First-principles data

Crystal & Symmetry & Case & Method & Remark & Result & experiment \\
\hline
AlC4O2F2 & P-1 & on the lattice of TlC4O2F2 & HSE & - & theoretical VBM–CBM gap 0.0 eV & - \\
Lu$_4$ZrAg$_5$ intermetallic & P4/mmm & shear strain of +1.8% between the [001] and [110] directions & r²SCAN+SOC & - & density of states within about 0.2 eV of the Fermi energy 0.755 states/eV per atom & - \\
AgBi2S3F & P21/m & - & PBEsol+D3 & - & mean atomic volume 20 Å3/atom & - \\
lithium yttrium oxide (LiYO$_2$) & P4/nmm & - & PET-OMat-S (machine-learned potential) & - & second-order elastic constant C$_{44}$ 5.53 GPa; ν$_H$ 0.375 & - \\
ZnAu$_2$Ga intermetallic & P6$_3$/mmc & 10 GPa & vdW-DF3-opt2 & - & mean atomic volume 16 Å3/atom & - \\
MnRhNiIn intermetallic & Pmmm & - & MS-B86bl & - & magnetization M 1.2 μ_B/atom & - \\
CGe$_3$Si & Ima2 & - & LDA & doubtful: it includes the strain energy of another functional's geometry & heat of formation 0.6 eV per atom & - \\
Fe$_3$Pd intermetallic & Immm & - & GGA-PBEsol & doubtful & MAE per atom (> 0 for easy axis) 0.015 meV/atom; MCA energy density (+ easy axis, − easy plane) 0.200 MJ/m³ & - \\
lanthanum tin bismuth oxide (LaSn$_2$BiO$_6$) & R$\bar{3}$ & uniaxially strained by +0.5% along [11$\bar{2}$0] & r²SCAN & - & electron effective mass 0.83 m0 & - \\
ordered In$_{0.6}$Al$_{0.4}$Sb & R3m & - & GGA-PBEsol & - & median of the energy distribution of optical transitions 2.949 eV & - \\
PdNi4In & P-6m2 & - & LDA & - & density of states within about 0.2 eV of the Fermi energy 1.486 states/eV per atom; near-E$_F$ spin polarization -41.23 %; maximum spin magnetic moment on a single atom 0.330 μ_B & - \\
Y$_4$HfAu$_5$ intermetallic & P4/mmm & - & MACE-MPA-0 (machine-learned potential) & - & B$_0$ 89 GPa & - \\
HfPdCuIn & F-43m & - & LDA & - & mean atomic volume 16 Å3/atom & - \\
ordered In$_{0.8}$Ga$_{0.2}$Sb & R$\bar{3}$m & - & BLYP & - & density of states within about 0.2 eV of the Fermi energy 0.606 states/eV per atom & - \\
AuClS$_2$ & C222$_1$ & uniaxially strained by -0.5% along [100] & TASK & - & electron effective mass 0.71 m0 & - \\
Ta2B & I4/mcm & - & r²SCAN & - & reflectance at 589 nm 49.60 %; real refractive index (193 nm) 2.296 & - \\
titanium tin platinum telluride (TiSn$_2$PtTe$_8$) & Cm & - & SCAN+rVV10 & - & theoretical VBM–CBM gap 0.0 eV & - \\
In6AlSb7 & R3m & -1% uniaxial strain along [0001] & r²SCAN & - & mean transverse strain ε$_{trans}$ 0.228 % & - \\
Nb2Rh2GaBi & I-42d & - & MACE-MPA-0 (machine-learned potential) & - & lowest zone-center optical phonon frequency (negative if imaginary) 84.94 cm^-1 & - \\
ordered Ga$_{0.8}$Al$_{0.2}$As$_{0.6}$Sb$_{0.4}$ & Imm2 & 2 GPa & HSE & - & theoretical VBM–CBM gap 1.1 eV & - \\
B$_2$CZr & R$\bar{3}$m & - & r²SCAN & - & mean atomic volume 10 Å3/atom & - \\
HfScCu2Si2 & P21/m & - & r²SCAN & - & distance from copper to the closest atom in its first coordination shell 2.362 Å; distance from copper to the furthest atom in its first coordination sphere 3.046 Å & - \\
LiH2OCl & Pmma & - & HSE & - & mean atomic volume 11 Å3/atom & LiH2OCl (Cmcm): volume 11.10 Å³/atom (diffraction) \\
Cu$_2$HgS$_2$SnTe$_2$ & Fmm2 & - & GGA-PBEsol & - & heat of formation -0.2 eV per atom & - \\
MoFe7 & P-6m2 & - & r²SCAN & doubtful: it relaxed to a cell whose proportions differ from the given one's by over 8% & magnetization M 2.2 μ_B/atom & - \\
barium platinum silicide (BaPtSi$_3$) & I4mm & (001)-plane biaxial strain: -1.5% & GGA-PBEsol & - & mean atomic volume 19 Å3/atom & - \\
Co$_8$MoNbRu$_4$W$_2$ & I4mm & 2.5 GPa & GGA-PBEsol & - & mean atomic volume 12 Å3/atom & - \\
B2 AgMg & Pm-3m & - & GGA-PBEsol & - & ρ 6.208 g/cc; average nearest-neighbour interatomic distance 2.842 Å; unit-cell edge length a 3.282 Å; ⟨d$_{NN}$⟩ (Mg site, 8-fold coordination) 2.842 Å & density 6.111 g/cm³ (beta', single crystal, 77 K), a = 3.287 Å (CsCl type (B2)) \\
SrAl2HfO6 & R32 & - & optB88-vdW & - & electron effective mass 0.70 m0 & - \\
MnPd$_4$Cu$_3$Ni intermetallic & Fmm2 & - & GGA-PBEsol & - & mean atomic volume 13 Å3/atom & - \\
CoPt2Cu2Al & Fmm2 & at 12 GPa & GGA-PBEsol & - & distance from platinum to the furthest atom in its first coordination sphere 2.867 Å; relative volume variation -5.577 % & - \\
indium nitride & P4$_2$/mnm & (001)-plane biaxial strain: -0.5% & PET-OMat-S (machine-learned potential) & - & strain energy per atom 0.454 meV/atom; avg. in-plane stress (+ = tension) -0.868 GPa & - \\